Cd2Zn3SSe4 (space group R3m), -4.5% biaxial strain in the (11-20) plane by HSE06 → volume 24 Å³ per atom
monoclinic ZnCd2HgS3Se (space group Pm, no. 6) by PBEsol → volume 24 Å³ per atom
tetragonal ZrTi2W (space group P4/mmm, no. 123) by PBEsol → volume 17 Å³ per atom
monoclinic SrPbCdO2Br2 (space group Cm, no. 8) by SevenNet-l3i5 (machine-learned potential) → volume 24 Å³ per atom
delafossite CuInO2 (space group R-3m), +0.75% uniaxial strain along [11-20] by r²SCAN → volume 14 Å³ per atom [experimental value: unstrained CuInO2 (R-3m): volume 13.60 Å³/atom (diffraction)]
orthorhombic FeAl (space group Imma, no. 74), at 6 GPa by PBEsol → volume 11 Å³ per atom [experimental value: FeAl (Pm-3m) at ambient pressure: volume 12.32 Å³/atom (diffraction)]
tetragonal AuIn3As2Te2 (space group P-4m2, no. 115) by LC-ωPBE → volume 29 Å³ per atom
monoclinic Cu2MgSnS2Se2 (space group C2, no. 5) by HSE06 → volume 23 Å³ per atom